PBE+D3(BJ) predicts that β-indium(III) selenide [R-3m] has a compression modulus of 40 GPa. In experiments on In2Se3 (beta' (monoclinic, layered), C2/m), the bulk modulus is 41.7 GPa (powder, synchrotron XRD in diamond anvil cell).
PBE predicts that Ta3Mn2FeC [Fd-3m] has a V/N of 13.3 Å³/atom.
LDA gives zinc-blende CdTe [F-43m] a V/N of 32.6 Å³/atom. Experimentally, it has a volume of 34.01 Å³/atom (diffraction).
r2SCAN predicts that scandium aluminate (ScAlO3) [Cm] (-2.4% strain applied along the [100] axis) (remark: doubtful) has a directional harmonic mean hole mass ⟨1/mh*⟩⁻¹ of 1.536 m0.
GW (G0W0 from PBE) predicts that Sc2InGaN4 [P2/m] has a theoretical energy gap of 2.69 eV.
r2SCAN predicts that GaAlO3 [R3m] (remark: doubtful: it includes the strain energy of another functional's geometry) has a formation energy of -2.69 eV/atom.
PET-MAD-S 1.6 (machine-learned potential) gives Ti5SnN6 [C2/m] (+1.5% equibiaxial strain in (001)) a V/N of 10.3 Å³/atom.
HSE06@PBE predicts that In2GeSiO7 [Cm] (+2.4% equibiaxial strain in (001)) has a theoretical minimum direct energy gap of 4.022 eV.
PBE predicts that HfMo2CN2 [P3m1] has an electronic DOS in a window of about ±0.2 eV centered on the Fermi energy of 0.514 states/eV per atom.
PBEsol gives TaNbO5 [P2/m] (+1% biaxial strain in the (100) plane) a directional harmonic mean hole mass ⟨1/mh*⟩⁻¹ of 1.774 m0, a strain energy of 2.250 meV atom⁻¹ and a half-trace of the in-plane stress tensor (compression negative) of 3.259 GPa.
SevenNet-0 (machine-learned potential) gives BaSrTa2O6 [Amm2] a compression modulus of 126 GPa.
PBE predicts that CoNiSi4 [I41/amd] (-1.6% strain applied along the [110] axis) has a unit-cell parameter a of 5.345 Å, a unit-cell edge length c of 10.84 Å, a crystallographic density Dx of 4.936 g/cm3, an avg. NN distance rNN of 2.313 Å, a min. Si–1NN distance of 2.309 Å and a longest center-to-vertex distance in the Si coordination polyhedron of 2.341 Å.
PBEsol gives PbMgS2 [R3m] (at 1.5 GPa) a directional harmonic mean hole mass ⟨1/mh*⟩⁻¹ of 0.689 m0.
vdW-DF gives cubic STO [Pm-3m] a V/N of 12.6 Å³/atom. As measured, it has a volume of 11.85 Å³/atom (diffraction).
PBEsol gives InAuS3 [Cc] ((001) biaxial strain, ε∥ = +1.5%, ε⊥ = 0) a strain energy of 1.251 meV atom⁻¹ and a half-trace of the in-plane stress tensor (compression negative) of 0.802 GPa.
PBE+D3(BJ) predicts that Sn4S7Se [Cm] (-2% uniaxial strain along [001]) has an electron effective mass of 0.37 m0.